{"compound": "rock-salt CdS", "space_group": "#225", "method": "PBE+D3", "atomic volume [Å³/atom]": 20, "expt.": "CdS (F-43m): volume = 24.81 Å³/atom (diffraction)"}